## monoclinic MnB4 [P21/c]
PBE0 results
remark: in its own antiferromagnetic order
net magnetization: 0.00 μB per atom

## spinel FeCr2S4 [Fd-3m]
PBE+U results
net magnetization: 1.43 μB per atom
experiment: saturation moment per atom 0.2686 μB (normal spinel, single crystal, 4.2 K, SQUID magnetometry)

## schreibersite (Fe3P)
vdW-DF3-opt2 results
net magnetization: 1.35 μB per atom
experiment: saturation moment per atom 1.35 μB

## lithiophilite (MnLiPO4)
r2SCAN+U results
remark: in its own antiferromagnetic order
net magnetization: 0.00 μB per atom